DFT results

Task: estimate the PET-OMAD-S (machine-learned potential) result for Sc₃GaPb in #221.
Answer: Voigt–Reuss–Hill shear modulus 39.97 GPa, Young's modulus (Voigt–Reuss–Hill average) 96.75 GPa, C11 158.2 GPa, C12 4.40 GPa, C44 24.96 GPa and ν (Hill average) 0.210

Q: What does MACE-MPA-0+D3(BJ) (machine-learned potential) give for ZrRhBi in F-43m (-2% biaxial strain in the (001) plane)?
A: The strain energy E_s is 12.55 meV/atom and the direction-averaged in-plane stress σ_ip (positive for tension) is -4.738 GPa.

Q: What does AM05 give for D022 NbAl₃ in #139?
A: The density of electronic states g(E) within roughly 0.2 eV on either side of the Fermi level is 0.164 states/eV per atom and the ⟨v_F⟩ is 2.926 10⁵ m/s.

Task: estimate the SG4 result for CaAl2S4 in I422 (remark: doubtful).
Answer: directional harmonic mean hole mass ⟨1/m_h*⟩⁻¹ 1.086 m₀

Q: What does HSE06 hybrid DFT give for Ag₃AuSe₂ in #155?
A: The calculated band gap is 1.55 eV.
Experimentally, Ag3AuSe2 (I4132) has a band gap of 0.9 eV (powder, diffuse reflectance).

Task: estimate the rVV10 result for WSeTe in #164 (remark: without LO-TO splitting).
Answer: highest optical phonon frequency at Γ 242 cm^-1

Q: What does DFT (PBEsol) give for BaSrZrNbO₆ in #216?
A: The average volume per atom is 13.8 Å³/atom.

Task: estimate the DFT (PBEsol) result for Sc₂TiZnN in #123.
Answer: average volume per atom 15.4 Å³/atom

Task: estimate the DFT-LDA result for PbGe₇ in #121.
Answer: C33 108.8 GPa, C44 55.91 GPa, ν (Hill average) 0.213, aggregate compressional wave velocity V_P 4.450 km/s, polycrystalline transverse sound velocity 2.688 km/s and elastic Debye temperature θ_D 308.8 K

Task: estimate the DFT (PBEsol) result for TiZr₃Nb₂N₆ in #187.
Answer: average volume per atom 10.9 Å³/atom

Task: estimate the SevenNet-0 (machine-learned potential) result for PdAu₂Zn₂ in #166 (at a pressure of 6 GPa).
Answer: average volume per atom 15.2 Å³/atom

Task: estimate the DFT-LDA result for Zr₄Mo₄Al₃Ga in #38 (+1.2% (001) biaxial strain).
Answer: calculated band gap 0.00 eV

Q: What does mBEEF give for Cs₂PtH₆ in #225?
A: The average volume per atom is 20.9 Å³/atom.

Q: What does vdW-DF2 give for V₅Mo in #123?
A: The density of electronic states g(E) within roughly 0.2 eV on either side of the Fermi level is 1.638 states/eV per atom.

Task: estimate the r2SCAN meta-GGA result for Ag₂TeI₄ in #87 (+1.6% (100) biaxial strain).
Answer: strain energy E_s 1.651 meV/atom and direction-averaged in-plane stress σ_ip (positive for tension) 0.424 GPa

Q: What does PBEsol+DMFT give for VAu₅ in #10 ((001)-plane biaxial strain: +1.5%, cell clamped out of plane)?
A: The largest persistent d-electron local moment in the paramagnet is 3.205 μB and the largest instantaneous d-electron local moment is 3.389 μB.